{"formula": "CeRhCd2In3", "sg": "P-4m2", "xc": "PET-OMat-S (machine-learned potential)", "Hill shear modulus [GPa]": 35.09, "Hill-averaged Young's modulus [GPa]": 89.31, "elastic stiffness constant C11 [GPa]": 109.8, "elastic stiffness constant C12 [GPa]": 40.89, "elastic stiffness constant C13 [GPa]": 46.51, "elastic stiffness constant C33 [GPa]": 101.8}
{"formula": "tetragonal N1 Nb1", "sg": "I4₁md, No. 109", "xc": "SevenNet-l3i5 (machine-learned potential)", "Hill shear modulus [GPa]": 141.5, "Hill-averaged Young's modulus [GPa]": 360.4, "elastic stiffness constant C11 [GPa]": 552.8, "elastic stiffness constant C12 [GPa]": 195.8, "elastic stiffness constant C13 [GPa]": 133.9, "elastic stiffness constant C33 [GPa]": 401.9, "lab value": "N1 Nb1 (hexagonal epsilon, P63/mmc): shear modulus 201 GPa (ceramic, 300 K, ultrasonic measurements); N1 Nb1 (ε, hexagonal, P63/mmc): Young's modulus 480 GPa"}
{"formula": "rhombohedral Ge1 Mg1 N2", "sg": "R3m, No. 160", "xc": "GGA-PBE", "Hill shear modulus [GPa]": 68.76, "Hill-averaged Young's modulus [GPa]": 175.1, "elastic stiffness constant C11 [GPa]": 243.9, "elastic stiffness constant C12 [GPa]": 86.30, "elastic stiffness constant C13 [GPa]": 52.78, "elastic stiffness constant C33 [GPa]": 288.6}
{"formula": "orthorhombic Au1 Mn3 Zn2", "sg": "Cmmm, No. 65", "xc": "MACE-MPA-0 (machine-learned potential)", "Hill shear modulus [GPa]": 49.37, "Hill-averaged Young's modulus [GPa]": 127.7, "ν (Hill average)": 0.293, "vL (polycrystal) [km/s]": 4.269, "vt (polycrystal) [km/s]": 2.309, "Debye characteristic temperature from elastic data [K]": 313.0}
{"formula": "TaV7N8", "sg": "Fmm2", "xc": "PET-OMat-S (machine-learned potential)", "Hill shear modulus [GPa]": 248.8, "Hill-averaged Young's modulus [GPa]": 602.7}
{"formula": "trigonal Al1 Ga2 In3 P6", "sg": "P31m, No. 157", "xc": "PET-OMAD-S (machine-learned potential)", "Hill shear modulus [GPa]": 34.48, "Hill-averaged Young's modulus [GPa]": 88.95, "elastic stiffness constant C11 [GPa]": 116.7, "elastic stiffness constant C12 [GPa]": 51.15, "elastic stiffness constant C13 [GPa]": 38.10, "elastic stiffness constant C33 [GPa]": 148.7}
{"formula": "wurtzite InAs", "xc": "GFN1-xTB (tight binding)", "Hill shear modulus [GPa]": 14.37, "Hill-averaged Young's modulus [GPa]": 39.53, "elastic stiffness constant C11 [GPa]": 72.54, "elastic stiffness constant C12 [GPa]": 45.31, "elastic stiffness constant C13 [GPa]": 37.74, "elastic stiffness constant C33 [GPa]": 90.93, "lab value": "InAs (F-43m): shear modulus 28 GPa, Young's modulus 74 GPa"}
{"formula": "trigonal Au1 Cu1 In2 Sn4", "sg": "P-3m1, No. 164", "xc": "PET-OMat-S (machine-learned potential)", "Hill shear modulus [GPa]": 9.98, "Hill-averaged Young's modulus [GPa]": 27.11, "elastic stiffness constant C11 [GPa]": 53.01, "elastic stiffness constant C12 [GPa]": 32.14, "elastic stiffness constant C13 [GPa]": 25.83, "elastic stiffness constant C33 [GPa]": 31.41}